* Pb2NbTiO6 in Pmm2: MACE-MPA-0 (machine-learned potential) lowest q = 0 optical phonon frequency ν_opt (minus sign if imaginary) 34.28 1/cm
* Cs2Sn2Cl3Br3 in P4mm: HSE06@PBE theoretical bandgap 1.11 eV [experimental value: CsSnCl1.5Br1.5 (alloy, Pm-3m): band gap 2.26 eV (diffuse reflectance)]
* BiSb in P63/mmc: TPSS V/N 32.5 A^3/atom
* VTaCSi in R3m, uniaxial strain ∥ [0001]: +1%: PBE lattice parameter a 3.028 Å, lattice constant c 19.67 Å, mass per unit volume 8.674 g/cm^3, mean nearest-neighbour distance 2.232 Å, minimum first-shell distance around C 2.028 Å, maximum first-shell C–neighbour separation r_max 2.173 Å
* Hf2Zr2C3As in R-3m: PBEsol average DOS within approximately ±0.2 eV of the Fermi level 0.201 states/eV per atom
* In3PAs2 in P3m1, -1% uniaxial strain along [0001]: PBE (remark: without LO-TO splitting) ω_max(Γ) 295 1/cm
* GaAlNP in Pmm2: PBE+D3(BJ) V/N 15.1 A^3/atom
* GaAl2N3 in P63mc: MACE-MPA-0+D3(BJ) (machine-learned potential) energy relative to the P3m1 ordering with 17% unlike pairs 1.547 meV/atom
* Hf2ZrVO8 in Cmmm, biaxially strained by -2.4% in the (001) plane: r2SCAN lattice parameter a 6.527 Å, unit-cell parameter b 6.566 Å, lattice constant c 6.448 Å, mass per unit volume 7.538 g/cm^3, mean nearest-neighbour distance 1.975 Å, minimum first-shell distance around Zr 2.026 Å
* ScLiSTe in Pmm2: PBEsol formation energy -1.33 eV per atom
* MnFe2Si in R-3m: PBE (remark: doubtful) lattice parameter a 3.950 Å, lattice constant c 9.697 Å, mass per unit volume 7.404 g/cm^3, mean nearest-neighbour distance 2.402 Å, minimum first-shell distance around Mn 2.399 Å, maximum first-shell Mn–neighbour separation r_max 2.428 Å
* Ga2ScN3 in P63mc: PBE lattice parameter a 3.317 Å, lattice constant c 16.02 Å, mass per unit volume 4.929 g/cm^3, mean nearest-neighbour distance 1.993 Å, minimum first-shell distance around Ga 1.966 Å, maximum first-shell Ga–neighbour separation r_max 2.011 Å
* MoZrS4 in Cmmm, under an applied pressure of 3 GPa: PET-OMAD-S (machine-learned potential) V/N 19.6 A^3/atom
* In2PbGeI2, freestanding sheet: PBE formation energy -0.22 eV per atom
* MoVTi2Se8 in P2/m, at the lattice parameters of MoVSn2Se8: PBE magnetization M 0.25 μB/atom
* ZrPt2CoSi4 in Pm: PBE average DOS within approximately ±0.2 eV of the Fermi level 0.355 states/eV per atom
* cubic NbN: LAK average DOS within approximately ±0.2 eV of the Fermi level 0.474 states/eV per atom, avg. Fermi velocity vF 8.449 10⁵ m/s
* ordered Ni2In1.5Al1.5 in P2/m, uniaxial strain ∥ [100]: +2.4%: PBE maximum first-shell Ni–neighbour separation r_max 2.824 Å, strain averaged over the two transverse directions -0.581 %
* RuGe in P213, on the lattice of NiGe: PBEsol mean nearest-neighbour distance 2.399 Å, average distance from the Ru site to its 13 nearest neighbors 2.665 Å
* Ag7In3 in P3m1, uniaxial strain ∥ [0001]: -1.6%: PBE (remark: doubtful: the k-mesh, or the interpolation on it, may be too coarse) strain averaged over the two transverse directions 0.575 %
* InGaN2 in P-4m2, +1% biaxial strain in the (001) plane, other dimensions held: LDA lowest q = 0 optical phonon frequency ν_opt (minus sign if imaginary) 147.3 1/cm
* Ag2Cu3NiSn2 in Pm: PET-OMat-S (machine-learned potential) formation energy 0.02 eV per atom
* InN in P-6m2: GFN1-xTB (tight binding) ΔE relative to the WZ phase 386.4 meV/atom
* Ti2HfCN2 in I4/mmm: r2SCAN+D3(BJ) average DOS within approximately ±0.2 eV of the Fermi level 0.359 states/eV per atom